First-principles data

With WC, we obtain for MgZnO₂ (R3̄m, #166) a calculated minimum vertical band gap of 3.174 eV. In experiments on MgZnO2 (alloy, P63mc), the band gap is 4.5 eV (film).
Calculations on Mg2ZrSnO6 (P4/mmm) with DFT-PBE yield a heat of formation of -2.0 eV atom⁻¹.
Calculations on BiBa₂NbO₆ (P4/mmm, #123) (using the YBa₂NbO₆ cell parameters) with DFT-r2SCAN yield a DOS near E_F (about ±0.2 eV) of 0.127 states/eV per atom.
Calculations on MgCu₃O₄ (P4̄3m, #215) (under 12 GPa pressure) with vdW-DF-cx yield a net spin moment of 0.0 μB per atom.
Calculations on W₂MoSi₆ (C2/m, #12) (under biaxial strain of -4.5% in the (001) plane) with DFT-PBEsol yield a calculated E_g of 0.0 eV.
Calculations on In₄GaAlSb₆ (Cm, #8) with PET-MAD-S 1.6 (machine-learned potential) yield a cell volume per atom of 33 A^3/atom.
With DFT-HSE06, we obtain for TiTaO4 (P-421m) (-2.25% biaxial strain in the (001) plane, other dimensions held) a net spin moment of 0.2 μB per atom.
Calculations on Sn₃SiC₄ (P4̄3m, #215) (under biaxial strain of +1.2% in the (001) plane) with DFT-PBE yield a cell volume per atom of 15 A^3/atom.
Calculations on KMgSb (P4/nmm) (-1% biaxial strain in the (001) plane) with DFT (LDA) yield a strain energy E_s of 1.122 meV atom⁻¹ and a direction-averaged in-plane stress σ_ip (positive for tension) of -0.607 GPa.
With SevenNet-l3i5 (machine-learned potential), we obtain for Pt₃NiGe₂Si₂ (Pm, #6) (under biaxial strain of -1.5% in the (001) plane) a cell volume per atom of 15 A^3/atom.
Calculations on Ga₃Ni₂ (P3̄m1, #164) (using the Al₃Ni₂ cell parameters) with DFT-PBE yield a mean nearest-neighbour distance of 2.438 Å and a mean first-shell distance ⟨R⟩ for the Ga site of 2.630 Å.
Calculations on InAl₃P₂As₂ (Pm, #6) (under biaxial strain of +2.4% in the (001) plane) with DFT-HSE06 yield a calculated minimum vertical band gap of 1.806 eV.
Calculations on SnSi₂ (I4/mmm, #139) with DFT-PBEsol yield a DOS near E_F (about ±0.2 eV) of 0.479 states/eV per atom.
Calculations on IrPtGe₂ (Pmc2₁, #26) (under biaxial strain of -2.4% in the (010) plane) with MACE-MPA-0 (machine-learned potential) yield a cell volume per atom of 16 A^3/atom.
With r2SCAN+rVV10, we obtain for WPt₃Si₄ (Pm, #6) a heat of formation of -0.5 eV atom⁻¹.
With MACE-MPA-0 (machine-learned potential), we obtain for Cd2SSe (R-3m) a heat of formation of -0.5 eV atom⁻¹.